First-principles data

Compound & Symmetry & System & Method & Electron work function [eV] & experiment \\
\hline
triclinic Fe$_{13}$Ge$_2$ (100) surface & P-1 & - & r²SCAN & 4.33 & - \\
cubic V$_3$Si (221) surface & - & - & GGA-PBEsol & 4.08 & V3Si (A15 (beta-tungsten structure), Pm-3n): work function 4.4 eV ((001) face, previous measurement quoted) \\
tetragonal La$_4$Ge$_2$Bi (100) surface & I-42d & - & r²SCAN & 2.12 & - \\
orthorhombic YZr$_3$N$_4$ (201) surface & Cmmm & - & r²SCAN & 1.83 & - \\
rhombohedral Ta$_8$Ru (0001) surface & R-3 & - & r2SCAN+rVV10 & 3.85 & - \\
orthorhombic HfAg$_3$ (011) surface & Pmmn & - & r²SCAN & 4.48 & - \\
rhombohedral Ti$_2$AsTe$_2$ (0001) surface & R-3m & - & r2SCAN+rVV10 & 5.03 & - \\
tetragonal ReNi (100) surface & P4/mmm & - & r²SCAN & 4.83 & - \\
AsTeSe3 & P21/m & (001) surface & r2SCAN+rVV10 & 5.20 & - \\
orthorhombic Hf$_4$PdCu (100) surface & Cmmm & - & r²SCAN & 3.88 & - \\
rhombohedral Y$_4$NiS$_3$ (01-18) surface & R-3m & - & r²SCAN & 2.76 & - \\
Nb2CuSi2 & Immm & (112) surface & r²SCAN & 4.53 & - \\
tetragonal GeMoO$_4$ (100) surface & I4$_1$md & - & r²SCAN & 5.12 & - \\
Sc2InS & P63/mmc & (10-11) surface & r²SCAN & 3.68 & - \\
NaAu4Ga2 & P21/c & (010) surface & r²SCAN & 3.82 & - \\
NbMo4 & C2/m & (510) surface & r²SCAN & 4.48 & - \\
orthorhombic Hf$_5$ZnSnSb$_2$ (011) surface & Cmcm & - & r²SCAN & 3.88 & - \\
Ni3RuSi2 & P21/m & (210) surface, no spin & r²SCAN & 4.98 & - \\
tetragonal ScHf$_4$TaGe$_4$ (210) surface & P4/m & - & r²SCAN & 3.84 & - \\
tetragonal Fe$_4$RhGe (110) surface & P4/mmm & - & r²SCAN & 4.65 & - \\
cubic Rb$_2$HgAsI$_6$ (211) surface & Fm-3m & - & r2SCAN+rVV10 & 5.07 & - \\
hexagonal LaNi$_3$Ge$_2$ (10-12) surface & P6$_3$/mmc & NSP calculation & r²SCAN & 3.89 & - \\
hexagonal CaAl$_2$P$_2$ (10-10) surface & P6$_3$/mmc & - & r²SCAN & 3.57 & - \\
KNa2 & P63/mmc & (10-12) surface & r²SCAN & 2.37 & - \\